DFT results

1. Si₂(CN₂)N₂ [Aea2]: DFT-r2SCAN mean atomic volume 13.1 A^3/atom
2. Tl2HgSnTe4 [I-42m]: DFT-PBEsol mean atomic volume 31.1 A^3/atom; vs lab value: volume 31.54 Å³/atom (175 K, diffraction)
3. Sr3La4O9 [P-3m1]: DFT-r2SCAN mean atomic volume 16.9 A^3/atom
4. CoNiGe2 [Pmn21]: DFT-r2SCAN mean atomic volume 13.1 A^3/atom
5. TlLaTeSe [P3m1]: DFT-r2SCAN mean atomic volume 35.9 A^3/atom
6. NaLiAl2O4 [R-3m]: DFT-HSE06 mean atomic volume 8.7 A^3/atom
7. half-Heusler LuPdBi: r2SCAN+rVV10 mean atomic volume 23.7 A^3/atom
8. LaSnTe3 [P4/nmm]: DFT-PBEsol mean atomic volume 30.9 A^3/atom
9. HfSiO₄ [I4₁/amd]: DFT (LDA) mean atomic volume 10.5 A^3/atom; vs lab value: volume 10.73 Å³/atom (diffraction)
10. Ni₄Tl₂As₃ [R3m]: DFT-r2SCAN mean atomic volume 16.9 A^3/atom
11. NaVTeO₅ [P2₁/c]: DFT-r2SCAN mean atomic volume 15.7 A^3/atom; vs lab value: volume 13.89 Å³/atom (293 K, diffraction)
12. Cu₃TaTe₂Se₂ [Cmm2]: HSE06+D3 mean atomic volume 23.0 A^3/atom
13. K₂VO₂(PO₄) [Pc]: DFT-r2SCAN mean atomic volume 15.4 A^3/atom; vs lab value: K2VO2(PO4) (P21/c): volume 16.20 Å³/atom (296 K, diffraction)
14. RhTaO₄ [I4₁md]: r2SCAN+rVV10 mean atomic volume 11.1 A^3/atom
15. Na₃Si₅B₃O₁₆ [P6₃]: DFT-r2SCAN mean atomic volume 10.9 A^3/atom
16. Ba₂MgGe₂ [P4/mbm]: DFT-r2SCAN mean atomic volume 31.2 A^3/atom
17. LuCoGa₅ [P4/mmm]: DFT-r2SCAN mean atomic volume 16.4 A^3/atom
18. BaLaPt [Cmcm]: DFT-PBE mean atomic volume 37.2 A^3/atom
19. La₃ThPO₅ [P3m1]: DFT-PBE mean atomic volume 18.2 A^3/atom
20. MgHgSb [Pnma], without spin polarization: DFT-r2SCAN mean atomic volume 25.7 A^3/atom
21. Ca₂ScHfSb₂ [P-4m2]: DFT-r2SCAN mean atomic volume 26.8 A^3/atom
22. alpha-PbO₂ [Pbcn]: r2SCAN+rVV10 mean atomic volume 13.5 A^3/atom; vs lab value: volume 13.49 Å³/atom (diffraction)
23. Ba₂ThC₆ [Cmmm]: r2SCAN+rVV10 mean atomic volume 20.1 A^3/atom
24. tetragonal TaNi₃: DFT-r2SCAN mean atomic volume 12.0 A^3/atom; vs lab value: volume 12.26 Å³/atom (diffraction)